Simulation summary

- Al$_{2}$In$_{2}$NP$_{3}$ in Pmm2: GFN1-xTB (tight binding) minimum optical phonon frequency ω$_{min}$ at the Γ point (imaginary modes negative) 55.61 cm^-1
- CaGa$_{2}$O$_{4}$ in P2$_{1}$: HSE06 V/N 14 Å^3/atom; vs measured: CaGa2O4 (P21/c): volume 13.29 Å³/atom (diffraction)
- As$_{2}$In$_{3}$ in R$\bar{3}$m: r2SCAN+D3(BJ)+SOC density of states within about 0.2 eV of the Fermi energy 0.291 states/eV per atom
- NbSi$_{2}$ in Cmcm, biaxially strained by +2.4% in the (001) plane, cell otherwise fixed: LDA density of states within about 0.2 eV of the Fermi energy 0.447 states/eV per atom